alpha-boron, ε_biax = -1.6% in the (10-10) plane
functional: PET-MAD-S 1.6 (machine-learned potential)
V/N: 6.9 A^3/atom
measured: unstrained B (R-3m): volume 7.32 Å³/atom (diffraction)